Task: estimate the HSE06@PBE result for a sheet of Ga2SeS.
Answer: theoretical E_gap 3.13 eV

Task: estimate the mBJ result for As2SSeI2 [#31].
Answer: CBM effective mass 0.29 m0

Q: What does r2SCAN meta-GGA give for CsRbBr2 [P4/mmm] (1 + 1 superlattice)?
A: The CBM effective mass is 0.33 m0.

Task: estimate the SCAN result for TiHfCN [#156] (remark: doubtful: it includes the strain energy of another functional's geometry).
Answer: E_f -1.32 eV atom⁻¹

Task: estimate the PBE+D3(BJ) result for Al2In2SSe3 [#156].
Answer: average volume per atom 25.7 Å3/atom

Q: What does DFT (PBE) give for vanadium chromium sulfide (VCrS4) [#17] (m/n superlattice, m = 2, n = 2)?
A: The mean V–neighbor distance (4 nearest neighbors) is 2.200 Å.

Q: What does r2SCAN meta-GGA give for FeCo2BSn [#123]?
A: The net spin moment is 0.77 μB/atom.

Q: What does MACE-MPA-0 (machine-learned potential) give for scandium indium gallium oxide (ScInGa2O6) [#164] (m/n superlattice, m = 1, n = 1)?
A: The Debye temperature derived from elastic moduli is 534.0 K.

Task: estimate the DFT (PBEsol) result for the Ru-Rh-Co compound RuRhCo2 [#156].
Answer: E_f 0.09 eV atom⁻¹

Q: What does DFT (PBE) give for strontium zirconium titanium oxide (Sr2ZrTiO6) [#123] (m/n superlattice, m = 1, n = 1)?
A: The average volume per atom is 13.5 Å3/atom.

Q: What does DFT (PBE) give for the Co-Ir-Ni-Cu compound Co2Ir2NiCu3 [#3] (m/n superlattice, m = 1, n = 1)?
A: The average volume per atom is 12.4 Å3/atom.

Q: What does HSE03 give for a sheet of Sb2SSeTe (two layers, turned 180°, Te over Sb)?
A: The theoretical smallest direct gap is 0.566 eV.

Task: estimate the r2SCAN+D3(BJ) result for calcium nitride (Ca2N) [#166] (remark: doubtful: it includes the strain energy of another functional's geometry).
Answer: E_f -0.94 eV atom⁻¹

Q: What does MS2 give for a sheet of titanium selenide (TiSe2) (bilayer, 180° twist, Se on top of Ti)?
A: The density of states within about 0.2 eV of the Fermi energy is 0.247 states/eV per atom.

Task: estimate the DFT-LDA result for molybdenum chromium aluminum carbide (MoCrAlC) [#186].
Answer: mass density 6.602 g/cm³, avg. NN distance rNN 2.151 Å, lattice parameter along the a axis 2.899 Å, cell parameter along the c axis 12.92 Å and mean Mo–neighbor distance (3 nearest neighbors) 2.091 Å

Q: What does DFT (PBE) give for the Ta-Mo-Co compound Ta2MoCo [#225]?
A: The average volume per atom is 15.7 Å3/atom.

Task: estimate the r2SCAN meta-GGA result for ThPS [#129] (remark: doubtful: the cells may differ in a second way, such as a distortion that only some of them made, so their differences needn't come from the stated change).
Answer: density of states within about 0.4 eV of the Fermi energy 0.302 states/eV per atom

Task: estimate the DFT (PBEsol) result for NbMo3 [R-3m].
Answer: average volume per atom 15.7 Å3/atom

Q: What does DFT (PBE) give for Co2NiPdSi3Ge [Pm] (2 + 2 superlattice)?
A: The mean Pd–neighbor distance (10 nearest neighbors) is 2.612 Å and the mean Ni–neighbor distance (10 nearest neighbors) is 2.524 Å.

Q: What does LAK give for TiSnSe4 [P2221] (2 + 2 superlattice) (remark: doubtful: it includes the strain energy of another functional's geometry)?
A: The E_f is -0.65 eV atom⁻¹.

Q: What does DFT (PBEsol) give for AlGa2BN2As2 [#6] (m/n superlattice, m = 1, n = 1)?
A: The average volume per atom is 14.5 Å3/atom.

Q: What does DFT (PBE) give for Bi2O2Te [#139]?
A: The lattice parameter along the a axis is 4.020 Å, the cell parameter along the c axis is 12.89 Å, the mass density is 9.203 g/cm³, the avg. NN distance rNN is 2.584 Å and the mean Te–neighbor distance (22 nearest neighbors) is 3.778 Å.
Measurements on Bi2O2Te (I4/mmm) find a = 3.98, c = 12.7 Å (tetragonal layered).

Task: estimate the DFT (PBEsol) result for Cd3SSe2 [#44].
Answer: theoretical E_gap 0.60 eV

Q: What does MACE-MPA-0 (machine-learned potential) give for In2GaP3 [P3m1]?
A: The average volume per atom is 24.8 Å3/atom.